With MS-PBEl, we obtain for Hf3N2 (R-3c) a density of states within about 0.2 eV of the Fermi energy of 0.366 states/eV per atom. Calculations on a nanosheet of monoclinic HfSSe (C2/m, no. 12) (thickness of 5 layers) with r²SCAN+D3(BJ) yield an electron affinity (EA) of 5.1 eV. With r2SCAN meta-GGA, we obtain for a Nb substitutional on Mo (next to 8 Mo and 4 Ni) in tetragonal Mo6PtNi (P4/mmm, no. 123) (on 1 of 24 sublattice sites) a density of states within about 0.4 eV of the Fermi energy of 0.869 states/eV per atom. With r2SCAN meta-GGA, we obtain for orthorhombic ordered KLi2As0.5Sb0.5 (Pmm2, no. 25) a length of lattice vector a of 4.606 Å, a lattice constant b of 6.882 Å and a lattice parameter c of 6.424 Å. Calculations on the (010) monoclinic SrCuInSe3 surface (P2_1/m, no. 11) (4.0 Å thick layer) with HSE06 hybrid DFT yield a computed direct band gap of 2.566 eV. With DFT (PBEsol), we obtain for the (100) tetragonal HfNb2N surface (P4/nmm, no. 129) (9.7 Å thick layer) a workfunction of 3.6 eV. Calculations on RaMgSbH (P3m1) with SCAN0 yield a computed band gap Eg of 3.2 eV. Calculations on a Mn substitutional on Ti in titania-II (on 1 of 8 sublattice sites) with HSE06 hybrid DFT (remark: doubtful: it includes the strain energy of another functional's geometry) yield a substitution energy of 5.0 eV. Calculations on orthorhombic Pd2B (Pnnm, no. 58) with BEEF-vdW yield a cell volume per atom of 13 Å³/atom. Measurements on it find a volume of 12.47 Å³/atom (diffraction). Calculations on Na3LiB4C4 (P-6m2) with HSE06 hybrid DFT yield a reciprocal of the direction-averaged inverse hole effective mass of 0.327 m_e, a Voigt–Reuss–Hill shear modulus of 113.5 GPa, a VRH Young's modulus of 271.1 GPa, a single-crystal elastic constant C11 of 544.7 GPa, a single-crystal elastic constant C12 of 81.26 GPa and a single-crystal elastic constant C13 of 0.36 GPa. With HSE06 hybrid DFT, we obtain for the (100) tetragonal Rb2PdH4 surface (P4_2/mnm, no. 136) (5.8 Å thick layer) an electron affinity (EA) of 1.0 eV. Calculations on tetragonal WRu4Al3 (I4/mmm, no. 139) with HISS yield a computed band gap Eg of 0.0 eV. Calculations on a Cd substitutional on Ru in orthorhombic ruthenium dinitride (Pnnm, no. 58) (on 1 of 8 sublattice sites) with HSE12 yield a density of states within about 0.4 eV of the Fermi energy of 0.124 states/eV per atom. With r2SCAN meta-GGA, we obtain for Nb7Mo (P4/mmm) a density of states within about 0.4 eV of the Fermi energy of 1.231 states/eV per atom. Calculations on a neutral vacant Mg site (site 1 of 2) in trigonal magnesium carbonate (P321, no. 150) (45-atom cell, chemical potentials of the pure elements) with r2SCAN meta-GGA yield a formation enthalpy of 9.7 eV. With DFT (PBEsol), we obtain for the (010) surface of Ba2CoN2 (C2/m) (11.2 Å film) a surface energy σ of 0.6 J/m^2.